{"formula": "MgGa2HfO6", "sg": "R3", "xc": "MACE-MPA-0 (machine-learned potential)", "remark": "without LO-TO splitting", "highest phonon wavenumber at q = 0 (without LO–TO splitting) [1/cm]": 659}
{"formula": "CaZn7O8", "sg": "P3m1, #156", "case": "+2.25% biaxial strain in the (10-10) plane, other dimensions held", "xc": "PBEsol", "remark": "without LO-TO splitting", "highest phonon wavenumber at q = 0 (without LO–TO splitting) [1/cm]": 514}
{"formula": "Pb3Ge11", "sg": "R3m", "xc": "r2SCAN", "remark": "without LO-TO splitting", "highest phonon wavenumber at q = 0 (without LO–TO splitting) [1/cm]": 270}
{"formula": "InGa5P6", "sg": "P31m", "xc": "r2SCAN", "remark": "without LO-TO splitting", "highest phonon wavenumber at q = 0 (without LO–TO splitting) [1/cm]": 387}
{"formula": "Rb2Li2SeTe", "sg": "P4mm, #99", "case": "on the lattice of K2Li2SeTe", "xc": "PBEsol", "remark": "without LO-TO splitting", "highest phonon wavenumber at q = 0 (without LO–TO splitting) [1/cm]": 363}
{"formula": "Li2Ca2SbBi", "sg": "P-6m2, #187", "xc": "SG4", "remark": "without LO-TO splitting", "highest phonon wavenumber at q = 0 (without LO–TO splitting) [1/cm]": 392}
{"formula": "Pb2Si5C", "sg": "Cmm2, #35", "xc": "PET-OMat-S (machine-learned potential)", "remark": "without LO-TO splitting", "highest phonon wavenumber at q = 0 (without LO–TO splitting) [1/cm]": 673}
{"formula": "MgHfPtZn", "sg": "F-43m, #216", "case": "at 15 GPa", "xc": "PBEsol+SOC", "remark": "without LO-TO splitting", "highest phonon wavenumber at q = 0 (without LO–TO splitting) [1/cm]": 315}
{"formula": "LiRh2In", "sg": "Fm-3m, #225", "xc": "GAM", "remark": "without LO-TO splitting", "highest phonon wavenumber at q = 0 (without LO–TO splitting) [1/cm]": 401}
{"formula": "VWRhPt", "sg": "Pmmm, #47", "xc": "GAM", "remark": "without LO-TO splitting", "highest phonon wavenumber at q = 0 (without LO–TO splitting) [1/cm]": 271}
{"formula": "AuI", "sg": "P-3m1, #164", "xc": "vdW-DF3-opt1", "remark": "without LO-TO splitting", "highest phonon wavenumber at q = 0 (without LO–TO splitting) [1/cm]": 120}
{"formula": "AuAgIn", "sg": "F-43m", "xc": "BEEF-vdW", "remark": "without LO-TO splitting", "highest phonon wavenumber at q = 0 (without LO–TO splitting) [1/cm]": 115}
{"formula": "ordered Si0.5Ge0.5", "sg": "P3m1, #156", "case": "+3% biaxial strain in the (0001) plane", "experiment": "Si0.5Ge0.5 (diamond-type random alloy, Fd-3m): highest zone-centre phonon = 490 cm⁻¹ (film, 300 K, Raman scattering)", "xc": "Tersoff (force field)", "remark": "without LO-TO splitting", "highest phonon wavenumber at q = 0 (without LO–TO splitting) [1/cm]": 432}
{"formula": "Y4ZnGe3", "sg": "P4/mmm", "xc": "PBEsol", "remark": "without LO-TO splitting", "highest phonon wavenumber at q = 0 (without LO–TO splitting) [1/cm]": 212}
{"formula": "Co2MnAl", "sg": "P4/mmm", "xc": "SevenNet-0 (machine-learned potential)", "remark": "without LO-TO splitting", "highest phonon wavenumber at q = 0 (without LO–TO splitting) [1/cm]": 305}
{"formula": "BaMg2Cu2", "sg": "I4/mmm", "case": "on the lattice of CaMg2Cu2", "xc": "r2SCAN", "remark": "without LO-TO splitting", "highest phonon wavenumber at q = 0 (without LO–TO splitting) [1/cm]": 301}
{"formula": "BeSn4SSe4", "sg": "R3m, #160", "case": "on the lattice of BeZn4SSe4", "xc": "PBEsol", "remark": "without LO-TO splitting", "highest phonon wavenumber at q = 0 (without LO–TO splitting) [1/cm]": 398}
{"formula": "PtNbSe4", "sg": "P2/m, #10", "xc": "vdW-DF-cx", "remark": "without LO-TO splitting", "highest phonon wavenumber at q = 0 (without LO–TO splitting) [1/cm]": 241}
{"formula": "GeTiO4", "sg": "Cmmm, #65", "case": "on the lattice of GeSiO4", "xc": "PBEsol", "remark": "without LO-TO splitting", "highest phonon wavenumber at q = 0 (without LO–TO splitting) [1/cm]": 1000}
{"formula": "RbTlO", "sg": "R3m, #160", "xc": "LDA", "remark": "without LO-TO splitting", "highest phonon wavenumber at q = 0 (without LO–TO splitting) [1/cm]": 349}
{"formula": "PbO2", "sg": "I4/m", "case": "-3% uniaxial strain along [110]", "experiment": "unstrained PbO2 (P42/mnm): highest zone-centre phonon = 653 cm⁻¹ (Raman)", "xc": "CHGNet 0.3.0 (machine-learned potential)", "remark": "without LO-TO splitting", "highest phonon wavenumber at q = 0 (without LO–TO splitting) [1/cm]": 551}
{"formula": "Sr4Zr3PbO12", "sg": "Im-3m", "case": "on the lattice of Ba4Zr3PbO12", "xc": "PBEsol", "remark": "without LO-TO splitting", "highest phonon wavenumber at q = 0 (without LO–TO splitting) [1/cm]": 765}
{"formula": "Rb2AuCuSe2", "sg": "C2/m, #12", "xc": "PET-OMAD-S (machine-learned potential)", "remark": "without LO-TO splitting", "highest phonon wavenumber at q = 0 (without LO–TO splitting) [1/cm]": 310}
{"formula": "Cd4HgSSe4", "sg": "R3m, #160", "case": "-0.8% biaxial strain in the (0001) plane", "xc": "Stillinger-Weber (force field)", "remark": "without LO-TO splitting", "highest phonon wavenumber at q = 0 (without LO–TO splitting) [1/cm]": 361}
{"formula": "HfSTe", "sg": "R-3m, #166", "xc": "rVV10", "remark": "without LO-TO splitting", "highest phonon wavenumber at q = 0 (without LO–TO splitting) [1/cm]": 284}
{"formula": "SrMg4Sc", "sg": "F-43m, #216", "case": "+2.4% uniaxial strain along [110], other dimensions held", "xc": "r2SCAN", "remark": "without LO-TO splitting", "highest phonon wavenumber at q = 0 (without LO–TO splitting) [1/cm]": 312}
{"formula": "In3Al2AsSb4", "sg": "R3m, #160", "case": "-1% biaxial strain in the (0001) plane", "xc": "SevenNet-l3i5 (machine-learned potential)", "remark": "without LO-TO splitting", "highest phonon wavenumber at q = 0 (without LO–TO splitting) [1/cm]": 322}
{"formula": "AgCuIn2Te4", "sg": "I-42m", "xc": "rev-vdW-DF2", "remark": "without LO-TO splitting", "highest phonon wavenumber at q = 0 (without LO–TO splitting) [1/cm]": 169}
{"formula": "CaYIr4", "sg": "F-43m, #216", "case": "+1% biaxial strain in the (001) plane", "xc": "HISS", "remark": "without LO-TO splitting", "highest phonon wavenumber at q = 0 (without LO–TO splitting) [1/cm]": 236}
{"formula": "VPt5", "sg": "P4/mmm, #123", "xc": "PBEsol", "remark": "without LO-TO splitting", "highest phonon wavenumber at q = 0 (without LO–TO splitting) [1/cm]": 293}
{"formula": "CH4", "sg": "I-43m, #217", "case": "at 0.5 GPa", "xc": "HSE06+D3", "remark": "without LO-TO splitting", "highest phonon wavenumber at q = 0 (without LO–TO splitting) [1/cm]": 3173}
{"formula": "Ti3W2Si2C7", "sg": "R3m", "xc": "SevenNet-l3i5 (machine-learned potential)", "remark": "without LO-TO splitting", "highest phonon wavenumber at q = 0 (without LO–TO splitting) [1/cm]": 811}